Computed values

formula  symmetry  method  volume per atom [A^3/atom]  measured
KLi2PS4  I-42m  r2SCAN  21  -
Fe10O11F9  Pm  r²SCAN+U  11  -
Cs2KVOF5  I4mm  r²SCAN+U  18  -
KAu3S2  P-3m1  r²SCAN+rVV10  25  -
Ba2RhIrGe2  P-4m2  r²SCAN+rVV10  28  -
Sr-In-Ga compound Sr6In2Ga  Fmmm  r2SCAN  40  -
Sc-Hf-Ir compound Sc2Hf2Ir3  R-3m  r2SCAN  19  -
Ag-Au-Zn compound AgAu2Zn  Imm2  r2SCAN  17  -
BaAu2GeSe2S2  C2  r²SCAN+rVV10  26  -
Mg-Cu-Au compound Mg2Cu3Au4  C2/m  r2SCAN  15  -
NbV4Fe5  P4/mmm  r2SCAN  13  -
sodium strontium plutonium chloride (NaSrPuCl6)  P-31c  r²SCAN+rVV10  29  -
Hf3SiC2  P63/mmc  r2SCAN  15  -
La-Sc-Pd compound LaScPd3  P2_1/c  r2SCAN  20  -
calcium magnesium silicide (Ca2MgSi2)  C2/m  r2SCAN  23  -
CaSc2Ag3  P4/mmm  r2SCAN  21  -
lithium indium arsenide (LiInAs)  P-3m1  r2SCAN  23  -
Gd3SbO3  C2/m  r2SCAN  19  volume = 19.30 Å³/atom (293 K, diffraction)
Sr3Pd2Ge4  C2/m  r2SCAN  25  -
Y10Sn3Sb3  P-62m  r2SCAN  28  -
lanthanum nickel silicide (LaNi10Si2)  P4/nmm  r2SCAN  12  -
uranium osmium boride (UOs4B4)  I4_1/acd  r2SCAN  12  -
barium strontium gallium silicide (BaSrGa2Si2)  P-3m1  r2SCAN  25  -
plutonium iridium boride (PuIr4B4)  P4_2/n  r2SCAN  13  -
LaTiTeO6  P312  r2SCAN  14  -
zirconium rhenium silicide (ZrReSi2)  Pbam  r2SCAN  16  -
LaAtCl2  P21/m  r²SCAN+rVV10  30  -
AgHgPO4  Fdd2  r2SCAN  14  -
Y-Ni-Zn compound Y4Ni2Zn5  P2/m  r2SCAN  20  -
Zr-Rh-Pd-Al compound ZrRhPdAl  I-4m2  r2SCAN  16  -
W-Ni-Rh compound W2NiRh  Pmm2  r2SCAN  14  -
C8H12ClCu  P-1  r²SCAN+rVV10  9  volume = 9.85 Å³/atom (173 K, diffraction)